When Si6C5Ge (Cm) is calculated with PBE+SOC, the density of states within about 0.4 eV of the Fermi energy is 0.104 states/eV per atom. We ran LDA on GeLi₂S₄Sr (I-42m, #121) and found that its mean atomic volume is 19.8 Å³/atom. In experiments on GeLi2S4Sr (I-42m), the volume is 20.73 Å³/atom (293 K, diffraction). When Se_Br in a sheet of BrC₂IY₂ (sublattice concentration 1/4) is calculated with PET-MAD-S 1.6 (machine-learned potential), the substitutional energy is 0.89 eV. When a 2D sheet of Hf₃S₅Se (R3, #146) (1-layer slab) is calculated with r²SCAN, the direction-averaged hole mass mh (harmonic mean) is 0.261 m₀. When ordered Ge₀.₅Si₂.₅N₄ (Pm, #6) is calculated with GGA-PBEsol, the cell length a is 7.698 Å, the lattice parameter b is 2.946 Å and the unit-cell parameter c is 7.733 Å. We ran r²SCAN on ordered Al₀.₂₅Ga₀.₇₅N (P-43m, #215) and found that its cell length a is 4.471 Å. When HfW2ZrSi4 (Pm) is calculated with r²SCAN, the average nearest-neighbor distance around Hf (CN = 7) is 2.708 Å. We ran GGA-PBE on CdZrCSe (P3m1) and found that its mean atomic volume is 23.3 Å³/atom. When FeB-type NiY(0 0 1) surface (Pnma, #62) (13.5 Å thick film) is calculated with GGA-PBEsol, the WF is 3.15 eV. When Au_Pb (next to 6 S) in ordered PbS₀.₇₅Se₀.₂₅ (R-3m, #166) (doped with 6.25% gold) is calculated with r²SCAN, the calculated width of the largest electronic gap close to EF is 0.434 eV and the calculated E_LUMO − E_HOMO is 0.000 eV. When neutral V_In in ordered In₀.₅Al₀.₅N (P3m1, #156) (36-site supercell, all Δμ = 0 relative to the elemental phases) is calculated with MACE-MPA-0 (machine-learned potential), the formation energy E_f is 4.93 eV. When neutral Sn_Hg in HgNPSn (P3m1, #156) (36-site supercell, all Δμ = 0 relative to the elemental phases) is calculated with GGA-PBE, the formation energy E_f is -1.01 eV. We ran PBE+D3(BJ) on neutral V_I in ruthenium palladium aluminum iodide (RuPd₄AlI₂) (I4/mmm, #139) (32-site supercell, all Δμ = 0 relative to the elemental phases) and found that its formation energy E_f is 2.20 eV. We ran r2SCAN+D3(BJ)-ATM on chalcopyrite cadmium germanium arsenide(1 1 0) surface (12.6 Å thick film) and found that its EA is 4.37 eV. We ran r²SCAN on S_I in a sheet of ZnI₂ (zinc diiodide) (sublattice concentration 1/24) and found that its substitutional energy is 1.44 eV. We ran GGA-PBE on neutral V_Ru in Ru-Rh-Al compound RuRhAl (I4mm, #107) (27-atom host supercell) and found that its average displacement of first-nearest-neighbor atoms away from the defect site is -0.001 Å and its max. displacement of host atoms is 0.151 Å. We ran SevenNet-0 (machine-learned potential) on the Co-Ni-Pd compound Co₃NiPd₄ (R-3m, #166) and found that its mean atomic volume is 13.4 Å³/atom. When dhcp palladium(10-10) surface (9.5 Å thick film) is calculated with GGA-PBE (remark: doubtful: it includes the strain energy of another functional's geometry), the specific surface energy is 1.40 J/m^2. Experiment gives Pd (fcc, Fm-3m) a mean surface energy of 2.1 J/m². We ran HSE06@PBE on the (1 1 0) face of SiO₂ (silicon dioxide) (C222₁, #20) (4.3 Å thick film) and found that its EA is 2.27 eV. When SiO2 (amorphous) is measured, the electron affinity is 0.9 eV (298 K). We ran PW91 on gallium antimonide-I(1 1 0) surface (6.6 Å thick film) and found that its VBM depth below vacuum is 4.51 eV. In experiments on it, the ionisation energy is 4.76 eV (single crystal, (110) face, photoelectric threshold). When a (001) surface slab of HfC (hafnium monocarbide) (about 12 Å thick, with niobium in place of the outermost hafnium) is calculated with GGA-PBE, the WF is 3.70 eV. We ran revPBE+SOC on Al₂AsGaInP₃ (Pmm2, #25) and found that its calculated band gap is 1.50 eV. When neutral V_F (site 1 of 3) in rubidium potassium aluminum fluoride (RbKAl₂F₈) (Cmmm, #65) (24-atom host supercell) is calculated with GGA-PBEsol, the average displacement of first-nearest-neighbor atoms away from the defect site is -0.013 Å and the max. displacement of host atoms is 0.105 Å. When Ba₂HfO₉SrTi₂ (Cmmm, #65) is calculated with PBEsol+U (remark: doubtful: the cell and its end members may not have kept one structure), the formation energy referenced to the Cmmm phases of Ba₂SrTi₃O₉ and Ba₂SrHf₃O₉ is 7.313 meV per atom. We ran r2SCAN+rVV10 on CN₂NbZr₂(0 1 0) surface (Imm2, #44) (9.0 Å thick film) (remark: doubtful: it includes the strain energy of another functional's geometry) and found that its specific surface energy is 1.82 J/m^2. We ran LDA on GeSi₄Sn(0 1 0) surface (Imm2, #44) (8.1 Å slab, dangling bonds saturated with H) (remark: doubtful: it includes the strain energy of another functional's geometry) and found that its surface energy referenced to the bulk and molecular H₂ is 0.156 J/m^2. When ordered Mg₀.₅Zn₀.₅Se(11-20) surface (P3m1, #156) (10.2 Å thick film) is calculated with LDA, the VBM depth below vacuum is 6.19 eV. We ran PBE+D3(BJ) on a 2D sheet of Hf₂S₂Se₄Zr (Cm, #8) (1-layer slab) (remark: doubtful) and found that its average electron effective mass is 0.37 m₀. When CuPt-ordered InAs₀.₅Sb₀.₅(11-20) surface (8.9 Å thick film) is calculated with GGA-PBEsol, the VBM depth below vacuum is 4.74 eV. We ran GGA-PBE on the (1 1 0) face of manganese nickel oxide (MnNiO₂) (P4/mmm, #123) (4.4 Å thick film) (remark: not the ground state; doubtful) and found that its total magnetic moment per atom is 1.59 Bohr magnetons per atom. When MgSc4In2HfO12 (C2) is calculated with WC (remark: doubtful), the direction-averaged hole mass mh (harmonic mean) is 2.442 m₀. We ran GGA-PBE on scandium indium aluminum nitride (Sc₃In₂AlN₆) (C2/m, #12) (remark: doubtful) and found that its direction-averaged hole mass mh (harmonic mean) is 0.664 m₀.